First-principles data

Compound	Symmetry	System	Functional	Remark	Result	lab value
scandium chloride (ScCl3)	R-3	+1.5% isotropic strain within the (0001) plane	r²SCAN+rVV10	without LO-TO splitting	maximum zone-center phonon frequency (no LO-TO splitting) 350 cm⁻¹	-
calcium manganese oxide (Ca4MnO6)	R-3c	-	PBE+U	-	E_f -2.96 eV/atom	-
strontium beryllium oxide (SrBe3O4)	P-62c	-	PBE	-	cell volume per atom 10.4 Å3/atom	volume 10.21 Å³/atom (diffraction)
PbBr2	P42/mnm	+0.5% biaxial strain in the (001) plane	MACE-MPA-0+D3(BJ) (machine-learned potential)	-	cell volume per atom 38.3 Å3/atom	unstrained PbBr2 (Pnma): volume 30.32 Å³/atom (diffraction)
TlBiSe2	R-3m	at 3 GPa	r2SCAN	-	(V − V_0)/V_0 -6.262 %	-
hexagonal WSi2	P6222	-	PBEsol	-	K_0 235 GPa	WSi2 (I4/mmm): bulk modulus 222 GPa
FeSi-type RuSi	P2_13	+1.5% uniaxial deformation along [001], cell otherwise fixed	PBE	-	calculated energy gap 0.16 eV	unstrained RuSi (P213): band gap 0.31 eV (activated resistivity)
In3GaSe3S	P3m1	-4.5% isotropic strain within the (0001) plane	PET-OMat-S+D3(BJ) (machine-learned potential)	without LO-TO splitting	maximum zone-center phonon frequency (no LO-TO splitting) 302 cm⁻¹	-